Simulation summary

With WC, we obtain for B31 nickel monosilicide a DOS within ~0.2 eV of E_F of 0.288 states/eV per atom. Calculations on β-gallium sesquioxide with GLLB-SC yield a calculated bandgap energy of 4.15 eV. Experimentally, it has a band gap of 4.8 eV (β, 298 K). With r²SCAN, we obtain for the Ga4AsSb3 (010) surface (Cm, No. 8) (film thickness 10.6 Å) a mean distance to the closest neighbouring atom of 2.543 Å, a film thickness (nucleus to nucleus) of 9.204 Å and a smallest interatomic separation of 2.423 Å. With PBE+D3(BJ), we obtain for a 2D sheet of ScSb3SeTe5 (Cm, No. 8) (2-layer) a calculated bandgap energy of 0.40 eV. With GGA-PBEsol, we obtain for WMoS4 (P-6m2, No. 187) a calculated largest energy gap near the Fermi level of 0.751 eV and a calculated highest occupied to lowest unoccupied eigenvalue gap of 0.751 eV. In the lab, WMoS4 (alloy, P63/mmc) shows a band gap of 1.4 eV (photoluminescence at ambient conditions). Calculations on ZrBr2Cl2 (P2) with PBE+D3(BJ) yield a ΔE_mix vs. P2/c ZrCl4 and P2/c ZrBr4 of 2.383 meV per atom. Calculations on the KInS2 (11-20) surface (R-3m, No. 166) (film thickness 3.9 Å) with GGA-PBEsol yield a calculated minimum vertical band gap of 2.780 eV. With GGA-PBEsol, we obtain for the B2 AlPd (110) surface (film thickness 4.3 Å) a surface energy γ of 1.43 J/m². Calculations on the (010) facet of TiSiO4 (titanium orthosilicate) (Cmmm, No. 65) (film thickness 9.5 Å) with GGA-PBEsol yield a surface energy γ of 1.27 J/m². Calculations on rock salt cadmium monosulfide with GGA-PBE yield a calculated largest energy gap near the Fermi level of 0.233 eV and a calculated highest occupied to lowest unoccupied eigenvalue gap of 0.233 eV. In the lab, CdS (P63mc) shows a band gap of 2.4 eV (295 K). With PET-OMat-S (machine-learned potential), we obtain for V substituting for W in NbWSe4 (P-6m2) (1 in 4) (remark: doubtful: it includes the strain energy of another functional's geometry) a substitution energy of -0.56 eV. Calculations on the (110) surface of WGe2 (I4/mmm) (7.0 Å film) with GGA-PBEsol yield a mean distance to the closest neighbouring atom of 2.576 Å, a film thickness (nucleus to nucleus) of 4.929 Å and a smallest interatomic separation of 2.538 Å. Calculations on neutral V_Se (site 1 of 3) in In3GaSe3S (P3m1, No. 156) (periodic cell with 32 atoms) with PBE0 yield a calculated largest energy gap near the Fermi level of 1.603 eV and a calculated highest occupied to lowest unoccupied eigenvalue gap of 1.603 eV. Calculations on the CoNiB2 (010) surface (Amm2, No. 38) (film thickness 4.3 Å) with SevenNet-l3i5 (machine-learned potential) yield a surface energy γ of 2.56 J/m². With SevenNet-0 (machine-learned potential), we obtain for the (11-20) surface of MnFe3 (P-6m2) (7.3 Å film) a surface energy γ of 2.22 J/m². With GGA-PBE, we obtain for the (10-10) surface of CoZn (P63/mmc) (9.0 Å film) a total magnetic moment per atom of 0.68 μB per atom.